Within mBEEF, Ba2HgSOBr2 (Cm) is found to have a cell volume per atom of 32.6 A^3/atom.
As measured, unstrained BN (F-43m) has a volume of 5.91 Å³/atom (diffraction). Within PBEsol, w-boron nitride (P6_3mc) (-2.4% uniaxial strain along [11-20]) is found to have a cell volume per atom of 5.8 A^3/atom.